Simulation summary

| crystal | space group | system | measured | theory | remark | energy of formation [eV/atom] |
|---|---|---|---|---|---|---|
| SnPtS2Se2 | C2/m | - | - | PBE+D3(BJ) | - | -0.41 |
| CoCu2 | I4/mmm | - | - | PBEsol | - | 0.13 |
| MnP-type nickel monosilicide | - | - | formation enthalpy -0.447 eV/atom | PBEsol | doubtful: it includes the strain energy of another functional's geometry | -0.56 |
| hexagonal rhenium diboride | - | - | - | PET-OMat-S (machine-learned potential) | - | -0.42 |
| W2MoSi5Ge | C2 | - | - | LDA | - | -0.36 |
| CrSn2 | P6222 | - | - | PBEsol | - | 0.34 |
| Ag2CuNiAu4Sn4 | C2/m | - | - | LAK | doubtful: it includes the strain energy of another functional's geometry | 0.06 |
| Sr4Nb2TiPbO12 | P4/mmm | - | - | PBEsol | - | -2.73 |
| HfTaSe2Te2 | Pm | ultrathin sheet, 1-layer | - | PBE+D3(BJ) | - | -0.65 |
| Mg2STe | P3m1 | - | - | PET-MAD-S 1.6 (machine-learned potential) | - | -1.32 |
| BiSbTe3 | R3m | ultrathin sheet, 1-layer | - | PET-MAD-S 1.6+D3(BJ) (machine-learned potential) | - | -0.15 |
| Cu2ZnSnS4 | I-4 | - | formation enthalpy -468 kJ/mol (at 298 K, by reaction calorimetry from simple sulphides) | PBEsol | - | -0.50 |
| SnPt2Se6 | R-3 | - | - | r2SCAN+rVV10 | doubtful: it includes the strain energy of another functional's geometry | -0.45 |
| CSi3 | R3m | - | - | MACE-MPA-0 (machine-learned potential) | - | 0.24 |
| ordered Si0.75Ge0.25SSe | P1 | - | - | LDA | - | -0.48 |
| PdNiGe2 | P21/m | - | - | PBE | - | -0.36 |
| AgBa3N | P63/mmc | - | - | PBEsol | - | -0.38 |
| Ti2NbN3 | I4/mmm | - | - | PET-OMAD-S (machine-learned potential) | - | -1.69 |
| ordered Cd0.5Zn0.5S | R3m | - | - | MACE-MPA-0 (machine-learned potential) | - | -0.70 |
| Li4Ag4S3O | Imm2 | - | - | PBEsol | doubtful: it includes the strain energy of another functional's geometry | -0.70 |
| B-ditantalum pentoxide | C2/c | - | Ta2O5 (phase not stated): formation enthalpy -2100 kJ/mol, or -3.1 eV/atom (298 K) | PBE | doubtful: it includes the strain energy of another functional's geometry | -2.84 |
| ordered Sn0.05Ge0.05Si0.9 | Cm | - | - | MACE-MPA-0 (machine-learned potential) | - | 0.03 |
| HfTiN2 | Pmmn | - | - | SevenNet-l3i5 (machine-learned potential) | - | -1.76 |
| BaNi2P2 | I4/mmm | - | - | LDA | doubtful: it includes the strain energy of another functional's geometry | -0.84 |